MgPdF6 (space group R-3) was studied in GGA-PBEsol, where its mean atomic volume equals 12 A^3/atom. Experiment gives MgPdF6 (R-3) a volume of 12.06 Å³/atom (diffraction).

LiHF2 (space group R-3m) was studied in r²SCAN, where its mean atomic volume equals 8 A^3/atom.

YCuW2O8 (space group P2/c) was studied in HSE, where its mean atomic volume equals 12 A^3/atom. In experiments on it, the volume is 12.21 Å³/atom (diffraction).

SnS (space group Pnma) was studied in HSE06+D3, where its mean atomic volume equals 23 A^3/atom. In experiments on it, the volume is 24.19 Å³/atom (diffraction).